DFT results

Q: What does DFT (PBEsol) give for BaAg2SiSeS3 [Cm]?
A: The volume per atom is 22.9 Å³ per atom.

Q: What does r2SCAN meta-GGA give for tetragonal CoAlRuCu [I4/mmm]?
A: The E_form is -0.17 eV atom⁻¹.

Experimentally, Rb3BAs2 (C2/c) at ambient pressure has a volume of 34.62 Å³/atom (diffraction).
Q: What does PET-MAD-S 1.6 (machine-learned potential) give for monoclinic Rb₃BAs₂ [C2/c] (P = 3 GPa)?
A: The volume per atom is 30.6 Å³ per atom.

In experiments on unstrained Na3InP2 (P21/c), the volume is 22.15 Å³/atom (diffraction).
Q: What does WC give for orthorhombic Na₃InP₂ [Ibam] ((001) plane strained biaxially by -3%)?
A: The volume per atom is 23.7 Å³ per atom.

Q: What does r2SCAN meta-GGA give for cubic CaSiO3 perovskite [Pm-3m] (-1% uniaxial strain along [001]) (remark: without LO-TO splitting)?
A: The highest-frequency Γ mode without LO–TO splitting is 774 1/cm.

Task: estimate the HSE06 hybrid DFT result for monoclinic Sr₄As₂ClBr [P2/m].
Answer: computed E_gap 2.05 eV

Q: What does DFT (PBEsol) give for orthorhombic V₂CN [Amm2]?
A: The ρ(300 K) is 48.1 μΩ·cm.

Task: estimate the DFT (PBEsol) result for cubic HfCu₄Al [F-43m].
Answer: ρ(300 K) 29.0 μΩ·cm

Task: estimate the EAM (force field) result for Cr3Si-type Ta₃Pt.
Answer: G_H 51.15 GPa, E_VRH 140.0 GPa, C11 301.0 GPa, C12 115.0 GPa, C44 33.49 GPa and VRH Poisson's ratio 0.368

Q: What does HSEsol give for rhombohedral CuScSi₂O₆ [R32]?
A: The computed minimum direct band gap is 3.258 eV.

Task: estimate the PET-MAD-S 1.6 (machine-learned potential) result for tetragonal Mg₃BN₃ (magnesium boron nitride) [P4/mmm] ((001) plane strained biaxially by -1%).
Answer: mean κ_lat (T = 300 K) 19.38 W/m·K, κ_L perpendicular to c at room temperature 22.61 W/m·K, phonon thermal conductivity along the c-axis at room temperature 12.92 W/m·K and directionally averaged lattice thermal conductivity at room temperature without isotope scattering 20.23 W/m·K

Q: What does PBEsol+D3 give for rhombohedral AlTe (aluminum monotelluride) [R-3m]?
A: The volume per atom is 29.9 Å³ per atom.

Task: estimate the r2SCAN+SOC result for ZrTiAu [I4mm].
Answer: E_form -0.44 eV atom⁻¹

Task: estimate the DFT (PBEsol) result for half-Heusler LiAlGe (remark: without LO-TO splitting).
Answer: highest-frequency Γ mode without LO–TO splitting 338 1/cm

Q: What does mBJ give for rhombohedral Hg₃Zn₄Se₇ [R3]?
A: The computed E_gap is 1.37 eV.

Task: estimate the PET-OMat-S (machine-learned potential) result for tetragonal Cs₂Li₂SSe [P4mm].
Answer: C44 10.83 GPa, VRH Poisson's ratio 0.229, aggregate compressional wave velocity V_P 2.890 km s⁻¹, polycrystalline transverse sound velocity 1.714 km s⁻¹ and Debye temperature Θ_D from the average sound velocity 185.1 K